* CaCu4Zn8 (I4/mmm, tetragonal): r²SCAN average interband dielectric loss factor ε″ over the 800–2500 nm band 57
* AgTi4Se8 (F-43m): HSE computed min. direct gap 0.40 eV
* Pd4Cu5B (C2/m, monoclinic): r²SCAN B0 165 GPa
* Sr2BiIn3O8 (R3m, rhombohedral): r²SCAN electron band mass 0.69 m0
* La2CuAu3Zn4 (P-4m2, tetragonal): r²SCAN imaginary part of the dielectric constant due to interband transitions at 0.5 eV 106, imaginary part of the dielectric constant due to interband transitions at 0.75 eV 62, imaginary part of the dielectric constant due to interband transitions at 1 eV 38, imaginary part of the dielectric constant due to interband transitions at 1.25 eV 25, imaginary part of the dielectric constant due to interband transitions at 1.5 eV 19, imaginary part of the dielectric constant due to interband transitions at 2 eV 11
* AgSO4 (P-1, triclinic): r²SCAN mh* (32° from c*) 1.3 m0, hole effective mass at 39° from the a axis 5.5 m0, effective mass of holes at 35° to the bc-plane normal 18 m0
* PdCu2Au (Pmmn): r²SCAN enthalpy of formation -0.1 eV/atom
* YAsP4 (P21/m): HSE computed min. direct gap 1.26 eV, computed energy gap including spin-orbit interaction 0.79 eV
* Ca4Zn3Si (Pmm2, orthorhombic): r²SCAN unscreened Drude plasma energy 3.27 eV, minimum unscreened plasma energy over polarizations 1.71 eV, first (lowest) plasmon energy 10.99 eV, quasi-static Q_LSPR (−ε1/ε2) at 633 nm 0.87, total solar absorptance of an opaque surface 39 %, daylight transmission at 10 nm thickness 46 %
* BaW4O12 (Im-3m, cubic): r2SCAN+U reflectance at a wavelength of 450 nm 10 %, reflectance at a wavelength of 550 nm 2 %, reflectance at a wavelength of 633 nm 22 %, reflectance at a wavelength of 650 nm 46 %
* SrCu2(BO3)2 (I4/mcm, tetragonal): r2SCAN+U V/N 12 A^3/atom; vs measured: volume 12.25 Å³/atom (diffraction)
* Ti3MoIr (Cmcm, orthorhombic): r²SCAN (remark: metallic, and in good metals electrons carry most of the heat) bulk modulus divided by modulus of rigidity 2.06, vl 5.67 km s⁻¹, sound velocity vT (shear mode) 3.08 km s⁻¹, vm 3.43 km s⁻¹, Debye temperature 409 K, minimal lattice thermal conductivity (k_min) 1.1 W m⁻¹ K⁻¹
* KH2AsO4 (I-42d, tetragonal): HSE computed electronic band gap 6.3 eV
* CaRu2Sb3 (Cmcm, orthorhombic): r²SCAN Drude plasma energy ħΩ_p 2.99 eV, rms band velocity at the Fermi level 3.85 ×10⁵ m/s, product of resistivity and mean free path 24.4 ×10⁻¹⁶ Ω m², ħω_p,min 1.90 eV, maximum Drude plasma frequency 3.63 eV, resistivity–mean free path product along the best axis 18.1 ×10⁻¹⁶ Ω m²
* Ti2Co2Cu2GaAl (P-4m2): r²SCAN NN Co–Al separation 2.56 angstrom, NN Cu–Ga separation 2.56 angstrom, NN Ti–Co separation 2.56 angstrom, NN Ti–Cu separation 2.56 angstrom
* Sr2Pt6GeP (Pmmn, orthorhombic): r²SCAN Sr 4d partial density of states at the Fermi level per eV per Sr atom 0.18, Pt 5d partial density of states at the Fermi level per eV per Pt atom 0.37, Ge 4s partial density of states at the Fermi level per eV per Ge atom 0.041, Ge 4p partial density of states at the Fermi level per eV per Ge atom 0.47, P 3p partial density of states at the Fermi level per eV per P atom 0.41